DFT results

crystal & symmetry & theory & incompressibility [GPa] & measured \\
\hline
rock-salt rubidium fluoride & #225 & AM05 & 24 & bulk modulus = 27 GPa (rocksalt, adiabatic) \\
Li2O & Fm-3m & HSEsol & 91 & bulk modulus = 90 GPa (anti-fluorite) \\
chalcopyrite-type zinc tin diphosphide & - & B3LYP & 64 & bulk modulus = 69.4 GPa (chalcopyrite, 298 K) \\
Fe2SiO4 & Pnma & LDA, Reuss's bound, as under hydrostatic pressure & 145 & bulk modulus = 134 GPa (fayalite, single crystal, pressure derivative assumed 4, static compression XRD) \\
Ti3AlC2 & P63/mmc & vdW-DF3-opt2 & 164 & bulk modulus = 165 GPa (295 K) \\
stibnite diantimony trisulfide & #62 & r²SCAN+D4, Reuss's bound, as under hydrostatic pressure & 23 & bulk modulus = 26.9 GPa \\
wurtzite CdSe & P63mc & rVV10 & 46 & bulk modulus = 55 GPa \\
ReB4 & P63/mmc & RPBE, Reuss's bound, as under hydrostatic pressure & 291 & - \\
cubic barium metastannate & - & DFT (LDA) & 166 & bulk modulus = 146 GPa (cubic, ceramic) \\
skutterudite CeOs₄P₁₂ & - & revPBE & 170 & bulk modulus = 150 GPa (filled skutterudite, LaFe4P12 type, x-ray diffraction) \\
rock-salt RbCl & Fm-3m & PET-MAD, Reuss's bound at 300 K, on a structure that the potential relaxed and DFT didn't & 14 & bulk modulus = 15.8 GPa (NaCl structure) \\
zinc-blende ZnS & #216 & r²SCANh & 80 & bulk modulus = 77.1 GPa (cubic) \\
rock-salt CaO & Fm-3m & PBE0 & 115 & bulk modulus = 114 GPa (298 K, crystalline) \\
scheelite-type barium tungsten oxide & #88 & r²SCANh & 63 & bulk modulus = 57 GPa \\
MAX-phase Ti₂GaN & - & revPBE+D3 & 179 & bulk modulus = 189 GPa (powder, synchrotron XRD in a diamond anvil cell to 50 GPa) \\
hexagonal close-packed zinc metal & - & r²SCAN+rVV10, Reuss's bound, as under hydrostatic pressure & 76 & bulk modulus = 69.4 GPa \\
dolomite (calcium magnesium dicarbonate) & - & PBE+D3 & 94 & bulk modulus = 94 GPa (single crystal, single-crystal X-ray compression) \\
chalcopyrite-type zinc germanium diphosphide & - & RPBE, under hydrostatic pressure & 68 & bulk modulus = 79 GPa (energy-dispersive x-ray diffraction in a diamond anvil cell) \\
manganese tetraboride (MnB₄) & #14 & DFT-PBE & 275 & bulk modulus = 254 GPa (monoclinic, Peierls-distorted, synchrotron powder X-ray diffraction in diamond anvil cell) \\
Re2C & P63/mmc & DFT-r2SCAN & 426 & bulk modulus = 405 GPa (powder XRD under compression) \\
huanzalaite (magnesium wolframate) & - & vdW-DF2 & 130 & bulk modulus = 144 GPa (single crystal, high-pressure single-crystal diffraction of Macavei and Schulz) \\
delafossite palladium cobalt oxide & #166 & PBE+D3 & 215 & bulk modulus = 224 GPa (delafossite, 3rd-order Birch-Murnaghan fit, high-pressure XRD) \\
cobalt triphosphide skutterudite & - & r²SCAN+rVV10 & 162 & bulk modulus = 152 GPa (skutterudite) \\
neighborite (sodium magnesium trifluoride) & - & HSE06+D3 & 80 & bulk modulus = 75.6 GPa (single crystal, Brillouin scattering) \\
alpha-stannous selenide & - & rVV10, Reuss's bound, as under hydrostatic pressure & 28 & bulk modulus = 31.1 GPa (alpha-SnSe, GeS type, orthorhombic Pnma, synchrotron powder XRD in DAC) \\
B4C & Cm & MS2 & 252 & B4C (R-3m): bulk modulus = 234.9 GPa (ceramic, 298 K, ultrasonic) \\
rutile-type cobaltous fluoride & - & PBE+U & 98 & bulk modulus = 102 GPa \\
V2GeC & P63/mmc & vdW-DF3-opt2 & 188 & bulk modulus = 165 GPa (MAX phase) \\
cubic scandium sesquioxide & - & r²SCANh & 187 & bulk modulus = 188 GPa (isothermal) \\
rock-salt CsF & Fm-3m & DFT (LDA) & 34 & bulk modulus = 23.5 GPa (rock-salt) \\
ferrous aluminate (FeAl₂O₄) & #227 & vdW-DF-cx & 195 & bulk modulus = 210.3 GPa (single crystal, MHz ultrasonics) \\
rock-salt SnTe & Fm-3m & HSEsol & 47 & bulk modulus = 37.8 GPa (isotropic average of measured elastic constants) \\